| crystal | symmetry | experiment | method | remark | result |
|---|---|---|---|---|---|
| silicon diarsenide | Pnma | - | DFT-HSE06 | - | computed minimum direct energy gap 1.78 eV; computed E_gap with SO coupling 1.77 eV |
| zircon-type ScVO4 | I41/amd | optical gap = 3.49 eV (77 K, lowest band of the luminescence excitation spectrum) | DFT-HSE06 | - | computed minimum direct energy gap 4.17 eV |
| Tl3VSe4 | I-43m | - | DFT-HSE06 | - | computed minimum direct energy gap 2.30 eV |
| tin disulfide | Fdd2 | SnS2 (CdI2 type, P-3m1): smallest direct gap = 2.88 eV (single crystal, forbidden direct transitions, optical absorption); SnS2 (P-3m1): band gap = 2.1 eV (n-type), density = 4.5 g/cm³ (288 to 298 K) | HSE06+D3 | - | computed minimum direct energy gap 3.25 eV; computed E_gap with SO coupling 3.24 eV; ρ_calc 3.48 g/cm³; energy relative to the most stable decomposition products 141 meV per atom |
| La2(CN2)NCl | Cmmm | - | r²SCAN+rVV10 | - | computed minimum direct energy gap 2.70 eV |
| anti-bixbyite magnesium phosphide | - | band gap = 1.6 eV (approximate value) | DFT-HSE06 | - | computed minimum direct energy gap 2.23 eV |
| wurtz-stannite AgCd2GaS4 | - | optical gap = 2.15 eV (orthorhombic, 300 K), density = 4.726 g/cm³ (orthorhombic, X-ray density) | DFT-HSE06 | - | computed minimum direct energy gap 2.22 eV; ρ_calc 4.65 g/cm³; energy relative to the most stable decomposition products -2 meV per atom |
| thortveitite-type Sc2Ge2O7 | C2/m | - | DFT-HSE06 | - | computed minimum direct energy gap 6.37 eV |
| HfZr2N4 | Cmcm | - | DFT-HSE06 | - | computed minimum direct energy gap 0.99 eV; computed E_gap with SO coupling 0.75 eV; ρ_calc 8.21 g/cm³; energy relative to the most stable decomposition products 55 meV per atom |
| BaIn2I6 | R3 | - | DFT-HSE06 | - | computed minimum direct energy gap 3.10 eV |
| Li2NiMn(PO4)2 | Pmc21 | - | r²SCAN+U | - | computed minimum direct energy gap 2.88 eV |
| CaCe(PO4)2 | I-4m2 | - | DFT-HSE06 | - | computed minimum direct energy gap 3.11 eV; computed E_gap with SO coupling 2.92 eV |
| zinc phosphate | C2/c | - | DFT-HSE06 | - | computed minimum direct energy gap 5.63 eV |
| chalcopyrite BeSiSb2 | I-42d | - | HSE06+D3 | - | computed minimum direct energy gap 1.24 eV; ρ_calc 5.01 g/cm³; energy relative to the most stable decomposition products 62 meV per atom |
| MgFeTi4O10 | Amm2 | - | r²SCAN+U | - | computed minimum direct energy gap 1.50 eV |
| YHfF7 | P21 | - | r²SCAN0 | - | computed minimum direct energy gap 10.49 eV; ρ_calc 4.86 g/cm³; energy relative to the most stable decomposition products 16 meV per atom |
| Li2SrBr4 | Pnma | - | DFT-HSE06 | - | computed minimum direct energy gap 5.41 eV; computed E_gap with SO coupling 5.29 eV |
| ordered CuIn0.5Ga0.5Te2 | I-4 | CuIn0.5Ga0.5Te2 (alloy, I-42d): band gap = 1.27 eV (film, optical absorption) | HSE06+D3 | - | computed minimum direct energy gap 1.42 eV; ρ_calc 6.18 g/cm³; energy relative to the most stable decomposition products 4 meV per atom |
| Sr3MoO6 | R-3 | - | DFT-HSE06 | - | computed minimum direct energy gap 4.01 eV; ρ_calc 4.77 g/cm³; energy relative to the most stable decomposition products 7 meV per atom |
| perovskite calcium stannate | - | - | DFT-HSE06 | - | computed minimum direct energy gap 4.37 eV |
| KAgO | I4/mmm | KAgO (tetragonal, I-4): density = 4.04 g/cm³ (X-ray density) | DFT-HSE06 | - | computed minimum direct energy gap 2.90 eV; ρ_calc 3.99 g/cm³; energy relative to the most stable decomposition products -83 meV per atom |
| zinc orthotitanate | C2/m | Zn2TiO4 (cubic inverse spinel, Fd-3m): optical gap = 3.44 eV (direct Tauc plot, phase assigned within multiphase powder, diffuse reflectance Tauc plot) | DFT-HSE06 | - | computed minimum direct energy gap 4.05 eV |
| CuV2O6 | P-1 | - | DFT-HSE06 | - | computed minimum direct energy gap 3.79 eV; ρ_calc 3.67 g/cm³; energy relative to the most stable decomposition products 2 meV per atom |
| AuAlO2 | R-3m | - | DFT-HSE06 | - | computed minimum direct energy gap 2.69 eV; ρ_calc 9.56 g/cm³; energy relative to the most stable decomposition products 43 meV per atom |
| Cu2CdSiSe4 | Pmn21 | - | DFT-HSE06 | - | computed minimum direct energy gap 1.62 eV |
| manganese(IV) selenite | P21/c | - | DFT-HSE06 | - | computed minimum direct energy gap 3.50 eV; computed E_gap with SO coupling 3.39 eV |
| NdScTe3 | Cmcm | - | DFT-HSE06 | 4f levels left out | computed minimum direct energy gap 0.83 eV |
| InSiS3 | P-31m | - | DFT-HSE06 | - | computed minimum direct energy gap 3.00 eV; computed E_gap with SO coupling 2.56 eV; ρ_calc 3.13 g/cm³; energy relative to the most stable decomposition products 45 meV per atom |
| Na2NbO2(AsO4) | C2/c | - | r²SCANh | - | computed minimum direct energy gap 4.78 eV; computed E_gap with SO coupling 4.77 eV; ρ_calc 3.81 g/cm³; energy relative to the most stable decomposition products -11 meV per atom |
| Ag3TaTe2Se2 | Cmm2 | - | DFT-HSE06 | - | computed minimum direct energy gap 2.49 eV; computed E_gap with SO coupling 1.88 eV |
| ordered ZnGe0.5Si0.5N2 | P21 | - | DFT-HSE06 | - | computed minimum direct energy gap 4.13 eV |
| LiAsF6·3H2O | P63mc | - | DFT-HSE06 | - | computed minimum direct energy gap 6.27 eV |